Calculated properties

| formula | space group | case | functional | remark | result | measured |
|---|---|---|---|---|---|---|
| Ba₂AlTaO₆ (barium aluminum tantalate) | P4/mmm | - | revTPSS | - | volume 12.9 A^3/atom | - |
| AgAs | P6₃/mmc | - | PET-OMAD-S (machine-learned potential) | without LO-TO splitting | highest optical phonon frequency at Γ 190 cm⁻¹ | - |
| wurtzite GaN | P63mc | - | DFT (PBE) | - | mass density 5.912 g/cc; average nearest-neighbour interatomic distance 1.967 Å; a-axis lattice constant 3.218 Å; unit cell dimension c 5.243 Å; mean N-site bond distance (CN = 4) 1.969 Å | density = 6.1 g/cm³ (298 K), a = 3.18, c = 5.17 Å |
| ordered Ga₀.₅In₀.₅N | R3̄m | - | DFT (PBEsol) | - | electron effective mass 0.28 m_0 | - |
| LiAgSe | P2₁ | - | DFT (PBEsol) | - | a-axis lattice constant 4.105 Å; length of lattice vector b 7.865 Å; unit cell dimension c 6.751 Å; mass density 5.907 g/cc; average nearest-neighbour interatomic distance 2.631 Å; ∠(a, c) of the conventional cell 91.47 degrees | - |
| ScInGa2O6 | R3 | - | SevenNet-0 (machine-learned potential) | - | lowest Γ-point phonon frequency excluding acoustic modes (imaginary reported as negative) 135.3 cm⁻¹ | - |
| rock-salt zirconium(III) nitride | - | - | PW91 | - | volume 12.2 A^3/atom | volume = 11.99 Å³/atom (diffraction) |
| LuInN2 | P4/mmm | - | DFT (PBE) | - | elastic stiffness coefficient c44 118.3 GPa | - |
| Sn3Si5 | R3m | on the lattice of Ge3Si5 | WC | - | calculated band gap Eg 0.00 eV | - |
| CoAl₂O₄ (cobalt(II) aluminate) | Fd3̄m | - | HSE06 hybrid DFT | - | calculated band gap Eg 5.07 eV | CoAl2O4 (Fd-3m): band gap = 3.9 eV (powder, nanostructure, diffuse reflectance) |
| ordered MnGa₀.₆Al₀.₄ | C2/m | FM ordering | r2SCAN meta-GGA | doubtful: it includes the strain energy of another functional's geometry | formation energy from the elements -0.26 eV atom⁻¹ | - |
| wurtzite aluminium nitride | - | - | PBE+D3 | - | ⟨ε∞⟩ 4.554; isotropically averaged refractive index n(λ → ∞) 2.134; optical anisotropy Δn (ne − no) 0.051 | electronic permittivity = 4.6, refractive index = 2.2 (wurtzite, 300 K) |